Simulation summary

Nb$_5$VRu$_4$ [#12] by r2SCAN meta-GGA => field gradient Vzz (V) -0.85 ×10²¹ V/m², field gradient's asymmetry (V) 0.07, quadrupole coupling size (V) 1.07 MHz, highest NQR line (V) 0.230 MHz
LiCuCO$_3$ [#73] by r2SCAN meta-GGA => field gradient Vzz (Li) 0.24 ×10²¹ V/m², field gradient's asymmetry (Li) 0.39, quadrupole coupling size (Li) 0.232 MHz, highest NQR line (Li) 0.119 MHz, field gradient Vzz (Cu) -7.54 ×10²¹ V/m², field gradient's asymmetry (Cu) 0.05
strontium tungsten oxide (SrWO$_4$) [#36] by r2SCAN meta-GGA => field gradient Vzz (Sr) 8.05 ×10²¹ V/m², field gradient's asymmetry (Sr) 0.32, quadrupole coupling size (Sr) 59.3 MHz, highest NQR line (Sr) 9.81 MHz, field gradient Vzz (W) -39.2 ×10²¹ V/m², field gradient's asymmetry (W) 0.03; vs experiment: SrWO4 (I41/a): quadrupole coupling 22.4 MHz (for Sr, for ⁸⁷Sr, by nuclear magnetic resonance, on a powder)
PbZnNiO4 [Imma] by r2SCAN+U => field gradient Vzz (Pb) -17.9 ×10²¹ V/m², field gradient's asymmetry (Pb) 0.48, field gradient Vzz (Zn) -1.04 ×10²¹ V/m², field gradient's asymmetry (Zn) 0.47, quadrupole coupling size (Zn) 3.08 MHz, highest NQR line (Zn) 0.888 MHz
LaAu3Al2 [Cmmm] by r2SCAN meta-GGA => field gradient Vzz (La) 7.98 ×10²¹ V/m², field gradient's asymmetry (La) 0.44, quadrupole coupling size (La) 39.8 MHz, highest NQR line (La) 8.35 MHz, field gradient Vzz (Al) 0.82 ×10²¹ V/m², field gradient's asymmetry (Al) 0.45
beta-V$_2$O(PO$_4$) [#141] by r2SCAN+U => field gradient Vzz (V) 4.58 ×10²¹ V/m², field gradient's asymmetry (V) 0.52, quadrupole coupling size (V) 5.75 MHz, highest NQR line (V) 1.20 MHz, field gradient Vzz (P) 1.12 ×10²¹ V/m², field gradient's asymmetry (P) 0.00
AgScSeS [#8] by r2SCAN meta-GGA => field gradient Vzz (Se) 2.42 ×10²¹ V/m², field gradient's asymmetry (Se) 0.54, field gradient Vzz (S) -2.54 ×10²¹ V/m², field gradient's asymmetry (S) 0.11, quadrupole coupling size (S) 4.26 MHz, highest NQR line (S) 2.13 MHz
BaZnOSe [#156] by r2SCAN meta-GGA => field gradient Vzz (Ba) 13.8 ×10²¹ V/m², field gradient's asymmetry (Ba) 0.00, quadrupole coupling size (Ba) 79.0 MHz, highest NQR line (Ba) 39.5 MHz, field gradient Vzz (Zn) -7.25 ×10²¹ V/m², field gradient's asymmetry (Zn) 0.00
Sr$_4$Y$_2$Cu$_4$Fe$_2$O$_{15}$ [#69] by r2SCAN+U => field gradient Vzz (Sr) 2.56 ×10²¹ V/m², field gradient's asymmetry (Sr) 0.15, quadrupole coupling size (Sr) 18.9 MHz, highest NQR line (Sr) 3.15 MHz, field gradient Vzz (Y) -5.16 ×10²¹ V/m², field gradient's asymmetry (Y) 0.62
TiVMn [Imma] by r2SCAN meta-GGA => field gradient Vzz (Ti) 0.87 ×10²¹ V/m², field gradient's asymmetry (Ti) 0.65, quadrupole coupling size (Ti) 5.17 MHz, highest NQR line (Ti) 1.06 MHz, field gradient Vzz (V) 2.39 ×10²¹ V/m², field gradient's asymmetry (V) 0.08
Zr$_6$C$_2$O [#58] by r2SCAN meta-GGA => field gradient Vzz (C) 0.17 ×10²¹ V/m², field gradient's asymmetry (C) 0.51, field gradient Vzz (O) -0.69 ×10²¹ V/m², field gradient's asymmetry (O) 0.25, quadrupole coupling size (O) 0.425 MHz, highest NQR line (O) 0.126 MHz
Zr$_6$CrTe$_2$ [#189] by r2SCAN meta-GGA => field gradient Vzz (Cr) 2.95 ×10²¹ V/m², field gradient's asymmetry (Cr) 0.03, quadrupole coupling size (Cr) 10.7 MHz, highest NQR line (Cr) 5.35 MHz, field gradient Vzz (Te) -4.86 ×10²¹ V/m², field gradient's asymmetry (Te) 0.04
Y$_8$Pt$_3$Te$_4$S [#166] by r2SCAN+rVV10 => field gradient Vzz (S) 1.00 ×10²¹ V/m², field gradient's asymmetry (S) 0.00, quadrupole coupling size (S) 1.67 MHz, highest NQR line (S) 0.835 MHz
LaCo$_2$As$_2$ [#129] by r2SCAN meta-GGA => field gradient Vzz (La) -0.74 ×10²¹ V/m², field gradient's asymmetry (La) 0.00, quadrupole coupling size (La) 3.68 MHz, highest NQR line (La) 0.788 MHz
RbSbSeO$_6$ [#149] by r2SCAN meta-GGA => field gradient Vzz (Rb) -7.63 ×10²¹ V/m², field gradient's asymmetry (Rb) 0.00, quadrupole coupling size (Rb) 24.6 MHz, highest NQR line (Rb) 12.3 MHz, field gradient Vzz (Sb) 6.28 ×10²¹ V/m², field gradient's asymmetry (Sb) 0.00
C$_4$H$_6$ClLiN$_2$ [#29] by r2SCAN+rVV10 => field gradient Vzz (Li) 0.028 ×10²¹ V/m², field gradient's asymmetry (Li) 0.29, quadrupole coupling size (Li) 0.027 MHz, highest NQR line (Li) 0.014 MHz, field gradient Vzz (Cl) -2.21 ×10²¹ V/m², field gradient's asymmetry (Cl) 0.92
Ba$_5$Ta$_2$O$_9$Cl$_2$ [#194] by r2SCAN meta-GGA => field gradient Vzz (Ta) 13.7 ×10²¹ V/m², field gradient's asymmetry (Ta) 0.00, quadrupole coupling size (Ta) 1049 MHz, highest NQR line (Ta) 225 MHz, field gradient Vzz (Cl) -0.44 ×10²¹ V/m², field gradient's asymmetry (Cl) 0.00
C$_{15}$H$_{18}$N$_2$O$_4$S [#2] by r2SCAN+rVV10 => field gradient Vzz (S) 18.0 ×10²¹ V/m², field gradient's asymmetry (S) 0.85, quadrupole coupling size (S) 30.2 MHz, highest NQR line (S) 16.8 MHz
Na$_2$Hg(SO$_4$)$_2$ [#15] by r2SCAN meta-GGA => field gradient Vzz (Na) 0.62 ×10²¹ V/m², field gradient's asymmetry (Na) 0.87, quadrupole coupling size (Na) 1.55 MHz, highest NQR line (Na) 0.868 MHz, field gradient Vzz (S) 1.14 ×10²¹ V/m², field gradient's asymmetry (S) 0.98
Ca$_2$Au$_3$Ga$_4$Bi [#115] by r2SCAN meta-GGA => field gradient Vzz (Ca) 1.72 ×10²¹ V/m², field gradient's asymmetry (Ca) 0.30, quadrupole coupling size (Ca) 1.70 MHz, highest NQR line (Ca) 0.360 MHz, field gradient Vzz (Bi) -40.7 ×10²¹ V/m², field gradient's asymmetry (Bi) 0.00
La$_2$PdAg$_2$ [#38] by r2SCAN meta-GGA => field gradient Vzz (Pd) -13.3 ×10²¹ V/m², field gradient's asymmetry (Pd) 0.58, quadrupole coupling size (Pd) 213 MHz, highest NQR line (Pd) 60.4 MHz
Sc$_3$NiPd$_2$Al$_3$ [#189] by r2SCAN meta-GGA => field gradient Vzz (Al) 0.35 ×10²¹ V/m², field gradient's asymmetry (Al) 0.60, quadrupole coupling size (Al) 1.26 MHz, highest NQR line (Al) 0.356 MHz
InGa2CrSe6 [C2/c] by r2SCAN meta-GGA => field gradient Vzz (In) -7.05 ×10²¹ V/m², field gradient's asymmetry (In) 0.04, quadrupole coupling size (In) 132 MHz, highest NQR line (In) 21.9 MHz, field gradient Vzz (Ga) 3.28 ×10²¹ V/m², field gradient's asymmetry (Ga) 0.86
Zr$_{13}$Zn$_2$ [#2] by r2SCAN meta-GGA => field gradient Vzz (Zn) -1.78 ×10²¹ V/m², field gradient's asymmetry (Zn) 0.93, quadrupole coupling size (Zn) 5.25 MHz, highest NQR line (Zn) 1.40 MHz